{"formula": "hollandite KIr4O8", "sg": "I4/m, #87", "case": "neutral Ir monovacancy (V(Ir)), 26-atom cell", "xc": "DFT-PBE", "mean density of states in a window of roughly ±0.4 eV centred on EF [states/eV per atom]": 0.562}
{"formula": "(100) orthorhombic Pb2SnSeTe2 surface", "sg": "Imm2, #44", "case": "6.7 Å film", "xc": "DFT (r2SCAN)", "average nearest-neighbor distance ⟨dNN⟩ [angstrom]": 3.008, "geometric slab thickness excluding atomic radii [angstrom]": 4.580, "shortest interatomic distance [angstrom]": 2.786}
{"formula": "monoclinic Bi4Se5Te", "sg": "C2/m, #12", "xc": "DFT-PBE", "remark": "doubtful: it includes the strain energy of another functional's geometry", "heat of formation [eV/atom]": -0.32}
{"formula": "BiSb3Se3Te3", "sg": "Cm", "xc": "HSEsol", "calculated largest energy gap near the Fermi level [eV]": 0.306, "calculated electronic gap between occupied and empty levels [eV]": 0.306}
{"formula": "wurtzite cadmium telluride", "sg": "P6_3mc, #186", "xc": "r²SCAN+D4", "calculated largest energy gap near the Fermi level [eV]": 1.298, "calculated electronic gap between occupied and empty levels [eV]": 1.298, "measured": "CdTe (P63mc): band gap = 1.47 eV (film, UV-Vis absorption)"}
{"formula": "orthorhombic tantala (Ta2O5)", "sg": "Cmmm, #65", "case": "(010) face, 13.0 Å film", "xc": "DFT-PBEsol", "IP [eV]": 5.65}
{"formula": "(11-20) rhombohedral MgInAlO4 surface", "sg": "R3m, #160", "case": "6.6 Å film", "xc": "DFT-PBEsol", "surface formation energy [J/m^2]": 1.28}
{"formula": "tetragonal LiScCoH5", "sg": "P4/nmm, #129", "case": "neutral Co-on-Li antisite defect (Co(Li)), 32-atom cell", "xc": "DFT-PBE", "remark": "doubtful", "largest single-site spin moment (m_max) [μB]": 1.902}
{"formula": "(11-20) hexagonal BiPd surface", "sg": "P6_3/mmc, #194", "case": "6.4 Å film", "xc": "DFT-PBEsol", "remark": "doubtful", "mean density of states in a window of roughly ±0.2 eV centred on EF [states/eV per atom]": 0.770}
{"formula": "NaCl-type scandium bismuthide", "xc": "DFT-PBEsol", "lattice constant a [angstrom]": 5.937, "calculated density [g/cm3]": 8.062, "average nearest-neighbor distance ⟨dNN⟩ [angstrom]": 2.968, "shortest interatomic distance [angstrom]": 2.968, "measured": "a = 5.954 Å (NaCl type, X-ray diffraction)"}
{"formula": "trigonal Cd2STe", "sg": "P3m1, #156", "case": "neutral Cd monovacancy (V(Cd)) (next to 3 S and 1 Te), 36-atom cell, from the pure elements", "xc": "PBE+D4", "remark": "doubtful: it includes the strain energy of another functional's geometry", "defect formation enthalpy ΔHf [eV]": 2.05}
{"formula": "Al3NP2", "sg": "P3m1", "xc": "PBE+D2", "remark": "doubtful: it includes the strain energy of another functional's geometry", "heat of formation [eV/atom]": -0.65}
{"formula": "(100) monoclinic In2Al5 surface", "sg": "C2/m, #12", "case": "8.9 Å film", "xc": "RPBE", "remark": "doubtful", "mean density of states in a window of roughly ±0.2 eV centred on EF [states/eV per atom]": 0.449}
{"formula": "hexagonal tungsten mononitride (WN)", "sg": "P6_3mc, #186", "case": "(10-10) face, 5.0 Å film", "xc": "DFT-PBEsol", "remark": "doubtful", "mean density of states in a window of roughly ±0.4 eV centred on EF [states/eV per atom]": 0.794}
{"formula": "(11-20) rhombohedral NaCrSe2 surface", "sg": "R-3m, #166", "case": "7.4 Å film", "xc": "DFT-PBE", "CBM depth below vacuum [eV]": 4.06}
{"formula": "orthorhombic bismuth selenoiodide (BiSeI)", "sg": "Pnma, #62", "case": "(010) face, 4.2 Å film", "xc": "DFT-PBEsol", "remark": "doubtful: it includes the strain energy of another functional's geometry", "surface formation energy [J/m^2]": 0.24}
{"formula": "indium nitride (InN)", "case": "(10-10) face, 9.2 Å film", "xc": "DFT (r2SCAN)", "remark": "doubtful: it includes the strain energy of another functional's geometry", "surface formation energy [J/m^2]": 1.44}
{"formula": "monoclinic Ga2AlInO6", "sg": "Cm, #8", "case": "Zn substituting for Ga (Zn(Ga)) (4-fold site), 1 in 6", "xc": "DFT-PBEsol", "remark": "doubtful: a missing or small moment may come from starting with too little spin, or none", "total magnetic moment per cell [μB]": 0.000, "largest single-site spin moment (m_max) [μB]": 0.000}
{"formula": "monoclinic Au3Al2GaTe6", "sg": "Cm, #8", "xc": "PET-MAD-S 1.6 (machine-learned potential)", "speed of sound (shear waves, polycrystal) [km s⁻¹]": 1.476, "elastic-constant Debye temperature TD [K]": 158.0}
{"formula": "MnFePt", "sg": "P3m1", "xc": "DFT (LDA)", "lattice constant a [angstrom]": 2.563, "c-axis lattice parameter [angstrom]": 6.172, "calculated density [g/cm3]": 14.47, "average nearest-neighbor distance ⟨dNN⟩ [angstrom]": 2.395, "shortest interatomic distance [angstrom]": 2.311}
{"formula": "(010) orthorhombic Fe3Co surface", "sg": "Immm, #71", "case": "5.9 Å film", "xc": "DFT (r2SCAN)", "remark": "doubtful: it includes the strain energy of another functional's geometry", "surface formation energy [J/m^2]": 2.63}
{"formula": "monoclinic WMo3O12", "sg": "Cm, #8", "xc": "DFT (LDA)", "remark": "doubtful", "electron effective mass [m₀]": 0.63}
{"formula": "(10-10) trigonal Sc2VN3 surface", "sg": "P-3m1, #164", "case": "10.5 Å film", "xc": "RPBE", "mean density of states in a window of roughly ±0.2 eV centred on EF [states/eV per atom]": 0.385}
{"formula": "orthorhombic Co3Ir", "sg": "Imm2, #44", "xc": "MACE-MPA-0 (machine-learned potential)", "heat of formation [eV/atom]": 0.02}
{"formula": "tetragonal cupric oxide (CuO)", "sg": "P4_2/mmc, #131", "case": "neutral N interstitial (N(i)), 32-atom cell", "xc": "DFT-PBE", "mean density of states in a window of roughly ±0.4 eV centred on EF [states/eV per atom]": 0.499}
{"formula": "rhombohedral SrPbF4", "sg": "R-3m, #166", "xc": "DFT-PBEsol", "lowest Γ-point phonon frequency excluding acoustic modes (imaginary reported as negative) [1/cm]": 67.46, "direction-averaged optical dielectric constant": 2.835, "directionally averaged long-wavelength refractive index": 1.684, "signed birefringence (nε − nω)": -0.015}
{"formula": "(110) L10 NiZn surface", "sg": "P4/mmm, #123", "case": "11.5 Å film", "xc": "PET-MAD-S 1.6 (machine-learned potential)", "surface formation energy [J/m^2]": 1.83}
{"formula": "Hf2TaS5Se", "sg": "P3m1", "case": "neutral S vacancy (site 5 of 5), 36-atom cell", "xc": "PBE+D3(BJ)", "mean density of states in a window of roughly ±0.4 eV centred on EF [states/eV per atom]": 0.246}
{"formula": "Na3As-type Rb3As", "sg": "P63/mmc", "case": "(0001) surface, 10.9 Å film", "xc": "WC", "IP [eV]": 0.84}
{"formula": "orthorhombic GeTi2VO8", "sg": "Cmm2, #35", "case": "neutral Ge-on-Ti antisite defect (Ge(Ti)) (site 2 of 2), 24-atom cell", "xc": "DFT-PBE", "total magnetic moment per cell [μB]": 1.999, "largest single-site spin moment (m_max) [μB]": 0.920}
{"formula": "trigonal MnVBi2", "sg": "P-3m1, #164", "xc": "DFT (LDA)", "magnetic moment [μB/atom]": 1.40}
{"formula": "rhombohedral lithium osmate (LiOsO3)", "sg": "R-3c, #167", "case": "(11-20) face, 7.6 Å film", "xc": "MACE-MPA-0 (machine-learned potential)", "surface formation energy [J/m^2]": 1.26}